Simulation summary

compound & symmetry & case & measured & theory & remark & result \\
\hline
InGaAlN$_{3}$ & P3m1 & (0001) biaxial strain, ε = -2.4% & - & LAK & - & elastic strain energy 17.70 meV/atom; average in-plane stress (tensile positive) -9.374 GPa \\
ordered PbTe$_{0.75}$Se$_{0.25}$ & Pm$\bar{3}$m & - & - & DFT-PBE & doubtful: the cell and its end members may not have kept one structure & enthalpy of mixing ΔH$_{mix}$ from the Fm$\bar{3}$m end members PbSe and PbTe 21.75 meV/atom \\
cubic rubidium sulfide & - & +2.4% biaxial strain in (110), no Poisson relaxation & - & DFT-PBEsol & - & average nearest-neighbor distance 3.354 angstrom; shortest Rb nearest-neighbour distance 3.354 angstrom; distance from rubidium to the furthest atom in its first coordination sphere 3.392 angstrom \\
3C-SiC & F-43m & - & band gap 2.39 eV (3C, 298 K) & HSE06@PBE & - & computed E$_{g}$ 2.3 eV \\
sodium azide (NaN$_{3}$) & R$\bar{3}$m & uniaxial [0001] strain of +2% & - & DFT-PBEsol & doubtful & softest optical mode frequency at q = 0 (negative if unstable) 120.8 cm^-1 \\
AlC2 & P6/mmm & on the lattice of AlB2 & - & DFT (r2SCAN) & - & basal-plane ρλ 3.239 10⁻¹⁶ Ω m²; product of resistivity and electron mean free path along the c direction 7.519 10⁻¹⁶ Ω m² \\
ZnSiN2 & R-3m & -2% biaxial strain in the (11-20) plane & - & PBEsol on HSE06 bands with spin–orbit coupling & - & directionally averaged electron mobility at 300 K 172.4 cm2/V·s; electron mobility (strain-plane average, 300 K) 164.2 cm2/V·s; μ$_{e}$,⊥(300 K) along the strain-plane normal 188.6 cm2/V·s; orientation-averaged mobility of holes at 300 K 76.64 cm2/V·s; average hole mobility in the strained plane at 300 K 89.57 cm2/V·s; μ$_{h}$,⊥ (⊥ to strained plane, T = 300 K) 50.77 cm2/V·s \\
B1 lithium bromide & - & - & volume 20.81 Å³/atom (diffraction) & DFT-PBE & - & volume 21 A^3/atom \\